First-principles data

H4GeNI3 (space group R3) by rev-vdW-DF2 (remark: doubtful: it relaxed to a cell whose proportions differ from the given one's by over 8%) -> electron effective mass m* 0.30 m₀
dimanganese trioxide (space group R-3), -2% biaxial strain in the (0001) plane by LDA -> highest spin magnetic moment among all atomic sites 4.905 μ_B; vs measured: unstrained Mn2O3 (Pbca): ordered moment 3.3 μB (for Mn, 2 K, neutron powder diffraction)
ScB3N4 (space group Amm2), Imm2 order by SCAN -> median optical transition energy 6.206 eV
FeUS3 (space group Cmcm) by HSE06 (remark: doubtful: it relaxed to a cell whose proportions differ from the given one's by over 8%) -> highest spin magnetic moment among all atomic sites 3.520 μ_B
Ru3In2B2 (space group Cmmm) by TM -> formation enthalpy -0.13 eV atom⁻¹
ScMnSb2 (space group P-3m1) by r²SCAN -> density ρ 6.003 g/cc, mean NN distance 2.840 Å, unit-cell edge length a 4.083 Å, unit-cell parameter c 6.578 Å, ⟨dNN⟩ (Sc site, 8-fold coordination) 3.034 Å
NaAgTa2N4 (space group P1) by HSE06 -> calculated band gap 2.65 eV
AgRuF6 (space group R-3), +1.2% uniaxial strain along [0001] by PBEsol -> net magnetization 0.38 Bohr magnetons per atom